Simulation summary

- LiNi2Al (P4/mmm): HSE06 energy of formation -0.36 eV per atom
- Pd₇Tl (Fm3̄m, no. 225): PBEsol Poisson's ratio (Hill average) 0.378, longitudinal speed of sound in a polycrystal 4.398 km/s, transverse speed of sound in a polycrystal 1.951 km/s, elastic Debye temperature 264.0 K
- Cu₂ZnGeTe₄ (I4̄, no. 82), under uniaxial strain of +0.5% in the [001] direction: HSE06 theoretical band gap 0.56 eV
- GaCoF₆ (R3̄, no. 148): r²SCAN+SOC net moment 0.50 μB per atom
- SrAu₂B₂ (Fddd, no. 70): r²SCAN density of states within about 0.2 eV of the Fermi level 0.359 states/eV per atom
- FeAl₆Ge₂ (P6̄2m, no. 189): r²SCAN (remark: without LO-TO splitting) top optical phonon 336 cm⁻¹
- Pt₃Ni₂CuAl₆ (Cmmm, no. 65): AM05 density of states within about 0.4 eV of the Fermi level 0.349 states/eV per atom
- Co₄Ag₃ (I4/mmm, no. 139), at the lattice parameters of Ir₄Ag₃: HSE06 net moment 1.12 μB per atom
- AgGe₂Te₃ (C2/c, no. 15): PBEsol density of states within about 0.4 eV of the Fermi level 0.426 states/eV per atom
- tetragonal Nb₅Ge₃: BEEF-vdW density of states within about 0.4 eV of the Fermi level 0.460 states/eV per atom
- Pt₂Co₅Cu (Cmmm, no. 65): HSE06 net moment 1.40 μB per atom
- ordered Hg₀.₈Zn₀.₂Se₀.₂Te₀.₈ (R3m, no. 160), under uniaxial strain of +1% in the [0001] direction: r²SCAN volume 33.1 Å³ per atom
- PuOs2Si2 (I4/mmm): rVV10+SOC theoretical band gap 0.00 eV
- WZn₆ (Fm3̄m, no. 225): PBEsol Poisson's ratio (Hill average) 0.294, longitudinal speed of sound in a polycrystal 4.672 km/s, transverse speed of sound in a polycrystal 2.524 km/s, elastic Debye temperature 335.6 K
- PdZrF₆ (R3̄, no. 148): PBEsol+SOC density of states within about 0.2 eV of the Fermi level 1.037 states/eV per atom
- scheelite-type LuVO4 (I41/a), +2.4% uniaxial strain along [100]: HSE06 theoretical band gap 4.05 eV [experiment: unstrained LuVO4 (I41/amd): band gap = 3.76 eV (optical absorption)]